C4H3ClO4 (P21/c): calculated and measured properties

### Volume
| source | value | notes |
|---|---|---|
| measured | 12.55 Å³/atom | 180 K, diffraction |
| r²SCAN+rVV10 | 11.81 Å³/atom | calculated |